First-principles data

compound & space group & case & theory & result & experimental value \\
\hline
GaHf$_{2}$ & I4/mcm & (110) face & r2SCAN & γ$_{surf}$ 2.22 J m⁻² & - \\
Co$_{2}$K$_{4}$Fr$_{2}$O$_{5}$ & P4$_{2}$/mnm & - & r²SCAN+rVV10 & G 9.9 GPa; modulus of elasticity 27.4 GPa & - \\
Li2MnWO6 & R3 & - & r²SCAN+U & atomic volume 9.4 A^3/atom & - \\
WAlB & Cmcm & - & r2SCAN & atomic volume 11.5 A^3/atom & - \\
quartz-type BPO4 & P3121 & - & r²SCAN+rVV10 & bulk elastic modulus 101 GPa & BPO4 (I-4): bulk modulus 56 GPa (powder, high-pressure X-ray diffraction) \\
wulfenite (PbMoO4) & I41/a & - & derived from r²SCAN and from AFQMC on cohesion (with the RPA's size correction) & cohesive energy per unit volume (AFQMC) 0.3578 eV/Å³ & - \\
Ti$_{4}$Rb$_{2}$O$_{9}$ & C2/m & (100) face & r²SCAN+U & γ$_{surf}$ 0.32 J m⁻² & - \\
Al$_{2}$MnSi & P6$_{3}$/mmc & (10$\bar{1}$2) face & r2SCAN & work function Φ 4.23 eV & - \\